Computed values

Bi5Ga3In2 (I-4m2), +0.8% (100) biaxial strain by DFT-LDA => atomic volume 33.3 Å3/atom
BaMg2S3SeSr (Pmm2) by DFT (r2SCAN) => total (electronic + ionic) dielectric constant 16.9
In2S (indium(I) sulfide) (P-3m1) by DFT (PBEsol) (remark: without LO-TO splitting) => highest phonon wavenumber at q = 0 (without LO–TO splitting) 135 cm^-1
LaPt4Al3 (R-3m) by DFT-LDA => E_f -1.09 eV atom⁻¹
Y2S3 (yttrium(III) sulfide) (P-3m1) by DFT (r2SCAN) => atomic volume 23.5 Å3/atom [experiment: Y2S3 (P21/m): volume = 23.57 Å³/atom (293 K, diffraction)]
BaMg2Ge2 (Fmmm) by hybrid DFT (HSE06) => density of states N(E) averaged over approximately EF ± 0.4 eV 0.206 states/eV per atom
stannite Ag2CdSe4Sn, +3% (110) biaxial strain by hybrid DFT (HSE06) => computed minimum direct band gap 0.650 eV, strain energy 11.33 meV per atom, mean in-plane stress (negative in compression) 2.188 GPa
In3Sc3Si2Zn (P-62m) by DFT (r2SCAN) => density of states N(E) averaged over approximately EF ± 0.2 eV 0.527 states/eV per atom
BrO4P3 (P4/mmm) by DFT-LDA => E_f -0.94 eV atom⁻¹
GaGeIr (F-43m) by DFT (r2SCAN) => volumetric mass density 10.83 g cm⁻³, average nearest-neighbor distance 2.554 Å, lattice constant a 5.899 Å, mean distance d_avg of the 8 nearest atoms from the Ir site 2.554 Å
MgGa2O4 (magnesium gallate) (Cmcm) by SG4 => atomic volume 9.4 Å3/atom
Heusler AlNi2V by LDA (VWN) => density of states N(E) averaged over approximately EF ± 0.2 eV 0.965 states/eV per atom, avg. Fermi velocity vF 2.306 10⁵ m/s